Computed values

| crystal | space group | system | functional | remark | result | lab value |
|---|---|---|---|---|---|---|
| Ta3N5 | Cmcm | on the r2SCAN structure | r2SCAN0 | - | theoretical band gap Eg 3.21 eV | - |
| L12 Pd3Sn | - | - | optB88-vdW | - | lattice parameter a 4.038 angstrom | a = 3.978 Å (ordered Cu3Au type) |
| full-Heusler Ru2TiSn | - | - | AM05 | - | formation energy from the elements -0.59 eV atom⁻¹ | - |
| sodium ferrite | Pna21, orthorhombic | - | PBE0 | - | lattice parameter a 5.695 angstrom; b-axis lattice constant 7.089 angstrom; lattice parameter c 5.394 angstrom | a = 5.672, b = 7.136, c = 5.377 Å (diffraction, on the paper's own axes) |
| La5Ge3 | P63/mcm | - | DFT-r2SCAN | - | formation energy from the elements -0.81 eV atom⁻¹ | - |
| rock salt europium selenide | Fm-3m, cubic | - | revPBE+D3 | - | polycrystalline shear modulus G 35.3 GPa; isotropic Young's modulus 84.9 GPa; polycrystalline Poisson's ratio ν 0.205; c11 140 GPa; c12 1.9 GPa; c13 1.9 GPa | C11 116 GPa (cubic, 77 K), C12 12 GPa (cubic, 77 K) |
| spinel cadmium chromium selenide | - | - | revPBE+D3 | D3 may have made this false | c33 94.0 GPa; c44 32.7 GPa; c66 32.7 GPa | - |
| bromellite (beryllium oxide) | - | - | DFT-PBEsol | without LO-TO splitting | highest-frequency Γ mode without LO–TO splitting 872 cm^-1 | highest zone-centre phonon 1097 cm⁻¹ (bromellite, Raman) |